Computed values

FrYTe2 (No. 194) / PET-MAD-S 1.6 (machine-learned potential) (remark: without LO-TO splitting) / highest phonon wavenumber at q = 0 (without LO–TO splitting): 171 cm⁻¹
Ga4BAs5 (R3m) / GFN1-xTB (tight binding) (remark: without LO-TO splitting) / highest phonon wavenumber at q = 0 (without LO–TO splitting): 586 cm⁻¹
Zr2WRh (No. 123) / PET-OMat-S (machine-learned potential) (remark: without LO-TO splitting) / highest phonon wavenumber at q = 0 (without LO–TO splitting): 237 cm⁻¹
Ta2MoWC2 (No. 156) / DFT-PBEsol / electrical resistivity at 300 K: 14.8 uOhm cm
ordered Ga0.25In0.75As (No. 10) / optB88-vdW / calculated Eg: 0.00 eV [measured: Ga0.25In0.75As (alloy, F-43m): band gap = 0.57 eV (12 K, band-to-band photoluminescence peak)]
LiSnBr3 (P21/m), +3.38% shear strain between [100] and [010] / DFT-PBEsol / lowest zone-center optical phonon frequency (negative if imaginary): 24.15 cm⁻¹ / average high-frequency dielectric constant: 4.258 / polarization-averaged long-wavelength refractive index: 2.063
AlNbO4 (No. 65) / DFT-PBEsol / hole effective mass (harmonic mean over directions): 1.651 m0 / Hill-averaged shear modulus GH: 118.7 GPa / polycrystalline Young's modulus (Hill): 301.9 GPa / structural energy difference relative to the I-4m2 form: -16.29 meV atom⁻¹ / Poisson's ratio (Voigt–Reuss–Hill average): 0.272
Sn4RuP4 (No. 1) / DFT-HSE06 / mean atomic volume: 21.8 A^3/atom
phi-AgIn2, -4.5% equibiaxial strain in (110) / HISS / DOS near EF (about ±0.2 eV): 0.283 states/eV per atom / direction-averaged in-plane stress σip (positive for tension): -5.281 GPa
Co3Ga2Ge (No. 65), [100], [001] shear strain component = +2.4% / DFT (LDA) / DOS near EF (about ±0.2 eV): 0.509 states/eV per atom / spin polarization near EF: 35.26 % / largest atomic spin magnetic moment: 0.532 Bohr magnetons
Pb3Zn2SeSTe3 (Cm) / DFT-HSE06 / length of lattice vector a: 17.19 Å / b: 4.191 Å / c lattice constant: 11.31 Å / D_calc: 6.352 g/cm³ / average nearest-neighbor distance: 2.673 Å / β (conventional cell): 126.9 deg
In2TeS4 (No. 12), -0.75% equibiaxial strain in (001) / DFT (LDA) (remark: without LO-TO splitting) / highest phonon wavenumber at q = 0 (without LO–TO splitting): 350 cm⁻¹
InGa5As6 (P31m), -3% uniaxial strain along [11-20] / DFT-HSE06 / length of lattice vector a: 7.029 Å / c lattice constant: 6.703 Å / D_calc: 5.398 g/cm³ / average nearest-neighbor distance: 2.447 Å / shortest As–neighbor distance in the first coordination shell: 2.416 Å / longest As–neighbour distance in the first coordination sphere: 2.627 Å
Sn4Ge2SeTe5 (No. 156) / DFT (LDA) (remark: doubtful: it includes the strain energy of another functional's geometry) / formation enthalpy: -0.25 eV/atom
Pb6CdSe7 (No. 139), +1% equibiaxial strain in (110) / MACE-MPA-0 (machine-learned potential) / mean atomic volume: 29.9 A^3/atom
VCu2 (No. 63) / PBEsol+DMFT / maximum long-time d-shell magnetic moment in the paramagnetic phase: 1.377 Bohr magnetons / largest instantaneous d-electron local moment: 2.344 Bohr magnetons / quasiparticle mass renormalization: 2.478
ordered Sn0.25Ge0.75O2 (No. 65) / DFT-HSE06 / calculated min. direct gap: 3.221 eV
MoRh (No. 10), lattice parameters set to NbRh values / DFT-PBEsol / lowest zone-center optical phonon frequency (negative if imaginary): 100.4 cm⁻¹
Sr4SnS5 (No. 166) / OFR2 / calculated min. direct gap: 1.890 eV
C15b MgCu4Sn, +2% equibiaxial strain in (001) / DFT-r2SCAN / mean atomic volume: 14.6 A^3/atom
Na2Cu2SSe (No. 38) / r2SCAN+D3(BJ)-ATM (remark: without LO-TO splitting) / highest phonon wavenumber at q = 0 (without LO–TO splitting): 426 cm⁻¹
NbSnS2Se2 (No. 187), under 2 GPa pressure / r2SCAN+D3(BJ) / length of lattice vector a: 3.499 Å / c lattice constant: 11.96 Å / D_calc: 5.677 g/cm³ / average nearest-neighbor distance: 2.594 Å / shortest Se–neighbor distance in the first coordination shell: 2.678 Å / longest Se–neighbour distance in the first coordination sphere: 2.678 Å
PdPtTe2O6 (P-1) / r2SCAN+rVV10 / hole effective mass (harmonic mean over directions): 1.537 m0 / highest phonon frequency at q = 0 for the cell used in the calculation: 713.2 cm⁻¹ / enthalpy of mixing ΔH_mix from the P21/m end members PdTeO3 and PtTeO3: -1.942 meV atom⁻¹
Pd2Si (P-62m) / PET-OMat-S (machine-learned potential) / formation enthalpy: -0.69 eV/atom [measured: formation enthalpy = -240 kJ/mol, or -0.828 eV/atom (298 K)]
Zn2CdC3N6 (C2/m) / PET-OMat-S (machine-learned potential) / incompressibility: 95 GPa
TaNb2N (No. 12) / DFT-HSE06 / mean atomic volume: 14.7 A^3/atom
MgZn5S2Se2Te2 (C2) / DFT-PBEsol / average electron effective mass: 0.12 m0
IrGe (No. 198) / DFT-HSE06 / Poisson's ratio (Voigt–Reuss–Hill average): 0.378 / isotropic aggregate VP: 4.595 km/s / polycrystalline shear wave velocity: 2.036 km/s / θD^el: 281.7 K [measured: IrGe (orthorhombic MnP-type, Pnma): Debye temperature = 158 K (ceramic, calorimetric, low-temperature specific heat fit below 6 K)]
SrPbS2 (No. 123) / DFT-PBEsol / D_calc: 5.717 g/cm³ / average nearest-neighbor distance: 2.961 Å / length of lattice vector a: 4.195 Å / c lattice constant: 5.923 Å / mean distance d_avg of the 3 nearest atoms from the Pb site: 2.963 Å
SrBi2HfO6 (No. 146), under 4 GPa pressure / DFT-PBEsol / εs: 31.7
Ti2S (No. 164) / optB88-vdW (remark: doubtful) / mean magnitude of the group velocity on the Fermi surface: 2.160 10⁵ m/s
ordered PbSe0.5Te0.5 (No. 25), uniaxial strain ∥ [010]: +0.8% / HISS (remark: without LO-TO splitting) / highest phonon wavenumber at q = 0 (without LO–TO splitting): 98 cm⁻¹